When unstrained HfGe2 (Cmcm) is measured, the volume is 18.03 Å³/atom (diffraction). Calculations on HfGe2 [Cmcm] (+1.5% biaxial strain in the (001) plane) with r²SCAN yield an average volume per atom of 18.1 Å3/atom.

Calculations on GaAlPSb [Pmm2] with LDA yield a lowest zone-center optical phonon frequency (negative if imaginary) of 74.15 cm^-1.

Calculations on AlZn3 [R-3m] ((0001) biaxial strain, ε = -1.5%) with r²SCAN yield a N(E) within ~0.2 eV of E_F of 0.283 states/eV per atom.

Calculations on ordered Sc0.25Ga0.5Al0.25N [Cmmm] ((010) biaxial strain, ε = +1%) with mBEEF yield an average volume per atom of 9.7 Å3/atom.

Calculations on ordered Ba0.5Ca0.5S2 [P2/c] with r²SCAN yield a formation energy of -1.59 eV atom⁻¹.

With Hartree-Fock, we obtain for ZrTiPdPtSi2 [I212121] an average volume per atom of 18.3 Å3/atom.

With r2SCAN+SOC, we obtain for ordered NbW0.5Mo4.5 [Immm] a calculated electronic band gap of 0.00 eV.

Calculations on AlB2P2As [I-4m2] ((100) biaxial strain, ε = +1.5%) with PET-OMat-S (machine-learned potential) yield a strain energy E_s of 5.768 meV atom⁻¹ and an average of the two in-plane principal stresses (tension taken as positive) of 4.009 GPa.

Calculations on NbW [Cmmm] (at 10 GPa) with SevenNet-l3i5 (machine-learned potential) yield an average volume per atom of 16.4 Å3/atom.

With PBEsol, we obtain for CaVZnF6 [P312] (on the lattice of SrVZnF6) a net magnetic moment μ of 0.33 μB/atom.

With HSE03+SOC, we obtain for Ta2NbSi [Ama2] ((010) biaxial strain, ε = -1%) a N(E) within ~0.2 eV of E_F of 0.901 states/eV per atom, a strain energy E_s of 3.189 meV atom⁻¹ and an average of the two in-plane principal stresses (tension taken as positive) of -3.068 GPa.

With PET-OMat-S (machine-learned potential), we obtain for ZnO (+3% shear deformation between [1-100] and [11-20]) a lowest zone-center optical phonon frequency (negative if imaginary) of 95.26 cm^-1.

Calculations on Hf2MoN [Immm] with rVV10 yield a N(E) within ~0.2 eV of E_F of 0.664 states/eV per atom and an average v_F of 2.956 10⁵ m/s.

In experiments on CaO (Fm-3m), the electronic permittivity is 3.28 (square of refractive index, labelled sodium D line) and the refractive index is 1.83 (at 589.3 nm, 293 K). With r2SCAN+D4, we obtain for CaO an average high-frequency dielectric constant of 3.526, a long-wavelength refractive index n_∞ averaged over polarisation directions of 1.878 and a refractive index difference n_e − n_o of 0.000.

With r²SCAN, we obtain for LiLaCoCu [C2] a unit cell dimension a of 3.773 Å, a unit-cell parameter b of 10.80 Å, a cell parameter along the c axis of 3.703 Å, a ρ of 5.907 g/cm³, a mean nearest-neighbour (NN) spacing of 2.555 Å and an average distance from Li to its 7 nearest neighbors of 2.821 Å.

With r²SCAN, we obtain for BaCu [R-3m] a ρ of 4.654 g/cm³, a mean nearest-neighbour (NN) spacing of 2.936 Å, a unit cell dimension a of 4.455 Å, a cell parameter along the c axis of 25.02 Å and an average Ba-site bond length (6 nearest neighbors) of 3.302 Å.

Calculations on HfPbS3Te [P3m1] with rVV10 yield an average volume per atom of 26.8 Å3/atom.

With MACE-MPA-0 (machine-learned potential), we obtain for YScSbAsO8 [I-4m2] a G_H of 55.70 GPa, an isotropic Young's modulus in the Voigt–Reuss–Hill (VRH) scheme of 147.5 GPa, an elastic stiffness c11 of 227.3 GPa, an elastic stiffness c12 of 68.56 GPa, an elastic stiffness c13 of 100.4 GPa and an elastic stiffness c33 of 283.6 GPa.

With r²SCAN, we obtain for ordered ZnS0.4Se0.2Te0.4 [R3m] (uniaxial [1-100] strain of +1.5%) an average volume per atom of 23.9 Å3/atom.

With PBEsol, we obtain for Ba2PtAl2 [R-3m] an average volume per atom of 32.2 Å3/atom.

With r2SCAN+D3(BJ)-ATM, we obtain for TaNb2Si2C5 [P3m1] a N(E) within ~0.2 eV of E_F of 0.298 states/eV per atom.

Calculations on Rb2LiYI6 [Fm-3m] (on the lattice of Cs2LiYI6) with HSE06 yield a lowest zone-center optical phonon frequency (negative if imaginary) of -25.23 cm^-1.

Calculations on Ge3C [R-3m] (+2.4% biaxial strain in the (0001) plane) with LDA yield an average volume per atom of 17.1 Å3/atom.

With r2SCAN+rVV10, we obtain for TiSSe [P3m1] a N(E) within ~0.4 eV of E_F of 0.400 states/eV per atom.